Task: estimate the DFT-PBEsol result for RuCaBa2O6 (space group Fm-3m) (remark: not the ground state).
Answer: volume 14.2 Å³ per atom

Q: What does DFT-r2SCAN give for Ta2CaNaN4 (space group P2/m)?
A: The volume is 11.9 Å³ per atom.

Task: estimate the DFT-r2SCAN result for Pb4Ag (space group Ccce).
Answer: volume 29.2 Å³ per atom

Task: estimate the PET-OMat-S (machine-learned potential) result for Pd2Au3Sn2 (space group C2/m).
Answer: volume 18.7 Å³ per atom

Task: estimate the PET-OMAD-S (machine-learned potential) result for PbMg4Ba4Ge3 (space group I4mm).
Answer: volume 29.2 Å³ per atom

Task: estimate the DFT-r2SCAN result for GaAlTiLi (space group Pmm2).
Answer: volume 15.1 Å³ per atom

Q: What does EAM (force field) give for TaAg3 (space group P4/mmm)?
A: The volume is 17.7 Å³ per atom.

Task: estimate the DFT-PBEsol result for Al4Cr (space group I4/m).
Answer: volume 14.3 Å³ per atom

Q: What does DFT-PBEsol give for TiZr2HfN4 (space group P3m1)?
A: The volume is 11.1 Å³ per atom.

Q: What does DFT-r2SCAN give for AgW3 (space group Immm)?
A: The volume is 16.2 Å³ per atom.

Task: estimate the DFT-PBEsol result for BaAs2P (space group C2/m).
Answer: volume 25.9 Å³ per atom

Q: What does DFT-PBEsol give for IrLaO4 (space group P2_1/c)?
A: The volume is 13.0 Å³ per atom.

Measurements on MgCs2Cl4 (Pnma) find a volume of 34.72 Å³/atom (diffraction).
Task: estimate the DFT-PBEsol result for MgCs2Cl4 (space group I4/mmm).
Answer: volume 30.4 Å³ per atom

Q: What does DFT-HSE06 give for ordered NaCl0.8Br0.2 (space group C2/m)?
A: The volume is 23.4 Å³ per atom.

Task: estimate the SevenNet-0 (machine-learned potential) result for Y3MnAl3Ge2 (space group P-62m).
Answer: volume 19.8 Å³ per atom

Task: estimate the SevenNet-0 (machine-learned potential) result for Ru2CaBaO6 (space group Pmn2_1).
Answer: volume 12.7 Å³ per atom